* CrZrCN(112̄0) (R3m), 7.9 Å slab: HSE12s (remark: not the ground state) net magnetization 0.6 Bohr magnetons per atom
* Mn₂Ge(001) (I4/mmm), 12.3 Å slab: v2-sregTM net magnetization 1.1 Bohr magnetons per atom
* plutonium(III) chloride (P6₃/m): MVS net magnetization 1.2 Bohr magnetons per atom
* Ti2Co (I4/mmm), (101) surface, 11.3 Å film: HSE06 net magnetization 0.2 Bohr magnetons per atom
* CoPt₃ (P4/mmm): mTASK net magnetization 0.8 Bohr magnetons per atom [measured: Co0.25Pt0.75 (Pm-3m): saturation moment per atom = 0.61 μB]
* TaNb₂Co₉(0001) (R3̄m), 18.5 Å slab: PBEsol net magnetization 0.3 Bohr magnetons per atom
* GdMn₂Si₂ (I4/mmm): HSE06 net magnetization 2.8 Bohr magnetons per atom [measured: saturation moment per atom = 0.9 μB (tetragonal ThCr2Si2-type, 5 K, vibrating sample magnetometry)]
* HfMnIrRh(110) (F4̄3m), 6.6 Å slab: PBEsol net magnetization 1.1 Bohr magnetons per atom
* LiFeCl₄(100) (I4̄), 11.1 Å slab: PBEsol net magnetization 0.8 Bohr magnetons per atom
* Mn5ZnGa4 (P4/mmm): PBEsol net magnetization 1.2 Bohr magnetons per atom
* Fe3As (Pm-3m): LDA net magnetization 0.8 Bohr magnetons per atom
* PtNi₂, thin (010)-oriented layer, around 11 Å in thickness: BLYP net magnetization 0.6 Bohr magnetons per atom